Simulation summary

trigonal Li2PdBr6 in P-31m
functional: DFT (r2SCAN)
electronic contribution to the dielectric constant: 5.12

cubic Na2O2 (sodium peroxide) in Pa-3
functional: DFT (r2SCAN)
electronic contribution to the dielectric constant: 2.28

monoclinic TlAu(CN)4 in C2/m
functional: DFT (r2SCAN)
electronic contribution to the dielectric constant: 2.78
lowest optical phonon frequency at Γ: 27 cm-1
highest zone-centre vibrational frequency including the LO shift: 2255 cm-1

tetragonal ScPS4 (scandium thiophosphate) in P4/nbm
functional: DFT (r2SCAN)
electronic contribution to the dielectric constant: 6.32

scheelite YLF
functional: DFT (r2SCAN)
electronic contribution to the dielectric constant: 2.25
lowest optical phonon frequency: 142 cm-1
highest zone-centre vibrational frequency including the LO shift: 587 cm-1
ν(Li) for oscillation in unison with its own images: 417 cm-1

NaN3 in C2/m
functional: DFT (r2SCAN)
electronic contribution to the dielectric constant: 2.33
lowest optical phonon frequency: 128 cm-1
highest zone-centre vibrational frequency including the LO shift: 2273 cm-1
reciprocal effective permittivity for polarons (1/ε∞ − 1/ε0): 0.213
experimental value: NaN3 (R-3m): electronic permittivity 2.2

Na2NbWO5N in Pc
functional: DFT (r2SCAN)
electronic contribution to the dielectric constant: 5.42
lowest optical phonon frequency at Γ: 71 cm-1
highest zone-centre vibrational frequency including the LO shift: 1099 cm-1
total hyperbolic bandwidth: 598 cm-1
lowest polar phonon frequency: 71 cm-1

tetragonal Ga2TeS2 in I4_1md
functional: DFT (r2SCAN)
electronic contribution to the dielectric constant: 6.02

monoclinic Tl2Hg3Se4 in C2/c
functional: DFT (r2SCAN)
electronic contribution to the dielectric constant: 9.99

orthorhombic CaInBr3 in Cmcm
functional: DFT (r2SCAN)
electronic contribution to the dielectric constant: 3.92
lowest optical phonon frequency: 18 cm-1
highest vibrational frequency: 243 cm-1

orthorhombic LiCa2CuP2 in Pnma
functional: DFT (r2SCAN)
electronic contribution to the dielectric constant: 9.20
lowest optical phonon frequency at Γ: 67 cm-1
highest zone-centre vibrational frequency including the LO shift: 508 cm-1

hexagonal SmPO4 (samarium phosphate) in P6_222
functional: DFT (r2SCAN)
electronic contribution to the dielectric constant: 2.78
lowest optical phonon frequency: 28 cm-1
highest zone-centre vibrational frequency including the LO shift: 1163 cm-1
width of the negative-permittivity region between 770 and 1250 cm⁻¹: 53 cm-1

monoclinic LiBiSn2Te4 in C2/m
functional: DFT (r2SCAN)
electronic contribution to the dielectric constant: 33.00

orthorhombic Na2Al2Si3O10·2H2O in Fdd2
functional: DFT (r2SCAN)
electronic contribution to the dielectric constant: 2.20
lowest optical phonon frequency at Γ: 54 cm-1
highest zone-centre vibrational frequency including the LO shift: 3705 cm-1
mean polar phonon frequency: 249 cm-1

zincblende lithium iodide
functional: DFT (r2SCAN)
electronic contribution to the dielectric constant: 3.07
experimental value: LiI (Fm-3m): electronic permittivity 3.8 (tabulated)

Si5B2O13 in P1
functional: DFT (r2SCAN)
electronic contribution to the dielectric constant: 2.25

orthorhombic Na2HgF4 in Pnma
functional: DFT (r2SCAN)
electronic contribution to the dielectric constant: 2.62
lowest optical phonon frequency at Γ: -31 cm-1
highest zone-centre vibrational frequency including the LO shift: 439 cm-1

CsBa2GeS4Cl in P21/c
functional: DFT (r2SCAN)
electronic contribution to the dielectric constant: 4.16

PaPS in P21/c
functional: DFT (r2SCAN)
electronic contribution to the dielectric constant: 17.06

tetragonal BaPbF4 in P4/mmm
functional: hybrid DFT (HSE06)
electronic contribution to the dielectric constant: 2.58
lowest optical phonon frequency: -17 cm-1
highest vibrational frequency: 332 cm-1

MgZrF6 in R-3
functional: DFT (r2SCAN)
electronic contribution to the dielectric constant: 2.00
lowest optical phonon frequency: 54 cm-1
highest zone-centre vibrational frequency including the LO shift: 662 cm-1
reciprocal effective permittivity for polarons (1/ε∞ − 1/ε0): 0.321

orthorhombic RbKPdTe2 in Imm2
functional: DFT (r2SCAN)
electronic contribution to the dielectric constant: 6.83

orthorhombic CsSnIBr2 in Pmc2_1
functional: DFT (r2SCAN)
electronic contribution to the dielectric constant: 6.25

orthorhombic distrontium silicide
functional: DFT (r2SCAN)
electronic contribution to the dielectric constant: 12.46

rhombohedral AgBiS2 (silver bismuth sulfide) in R-3m
functional: DFT (r2SCAN)
electronic contribution to the dielectric constant: 14.65
lowest optical phonon frequency: 61 cm-1
highest zone-centre vibrational frequency including the LO shift: 252 cm-1
ν(Ag) for oscillation in unison with its own images: 61 cm-1

cubic K2ZrMoO6 in Fm-3m
functional: DFT (r2SCAN)
electronic contribution to the dielectric constant: 5.54
lowest optical phonon frequency: -109 cm-1
highest zone-centre vibrational frequency including the LO shift: 882 cm-1
greatest of the three principal refractive indices: 2.35
largest principal component of the Born dynamical charge on zirconium: 8.14 e

monoclinic Rb2Te5 in C2/m
functional: DFT (r2SCAN)
electronic contribution to the dielectric constant: 11.83

trigonal MgAs2O6 in P-31m
functional: DFT (r2SCAN)
electronic contribution to the dielectric constant: 3.45
lowest optical phonon frequency at Γ: 196 cm-1
highest zone-centre vibrational frequency including the LO shift: 793 cm-1
mean polar phonon frequency: 354 cm-1

RhIrI4Cl2 in C2
functional: DFT (r2SCAN)
electronic contribution to the dielectric constant: 6.38

tetragonal YAgTe2 in P-42_1m
functional: DFT (r2SCAN)
electronic contribution to the dielectric constant: 9.76

orthorhombic Ca3In2N4 in Pnnm
functional: DFT (r2SCAN)
electronic contribution to the dielectric constant: 6.67
lowest optical phonon frequency at Γ: 50 cm-1
highest zone-centre vibrational frequency including the LO shift: 585 cm-1
mean polar phonon frequency: 67 cm-1

Bi2Te5O13 in P-1
functional: DFT (r2SCAN)
electronic contribution to the dielectric constant: 4.88